| crystal | space group | case | method | remark | result | measured |
|---|---|---|---|---|---|---|
| Sr3Na3AsSb2 | P-62m | at 6 GPa | r2SCAN meta-GGA | - | relative change in volume ΔV/V_0 -12.79 % | - |
| Pb2Cd4Se3STe2 | C2 | - | r2SCAN meta-GGA | - | electron effective mass m* 0.34 m_0 | - |
| TlAgNa2Br3Cl3 | P1 | - | DFT-LDA | doubtful: the cell may not be fully relaxed | computed E_g 0.5 eV | - |
| barium titanium trisulfide | P4mm | - | HISS | - | atomic volume 22 Å³ per atom | BaTiS3 (P63/mmc): volume 22.92 Å³/atom (diffraction) |
| MnPbF6 | R-3m | - | HSE06 hybrid DFT | - | atomic volume 13 Å³ per atom | - |
| AlCu7 | Fm-3m | - | DFT-LDA | - | DOS within ~0.2 eV of E_F 0.264 states/eV per atom | - |
| LiMgInO3 | Imm2 | - | PET-OMat-S (machine-learned potential) | - | lowest zone-center optical phonon frequency (negative if imaginary) 154.0 1/cm; average lattice thermal conductivity at room temperature 5.677 W m-1 K-1; directionally averaged lattice thermal conductivity at room temperature without isotope scattering 5.686 W m-1 K-1 | - |
| Pt2YLa | Amm2 | ε_biax = -0.8% in the (001) plane | DFT (PBEsol) | without LO-TO splitting | maximum zone-center phonon frequency (no LO-TO splitting) 153 1/cm | - |